Simulation summary

Crystal, Space group, Method, Remark, Result, expt.
ordered Sr0.5Ca0.5S, R-3m, MACE-MPA-0 (machine-learned potential), without LO-TO splitting, highest phonon wavenumber at q = 0 (without LO–TO splitting) 242 cm-1, -
AuZn3, Pm-3m, AM05, -, mean atomic volume 15 Å³/atom, AuZn3 (Pm-3n): volume 15.43 Å³/atom (diffraction)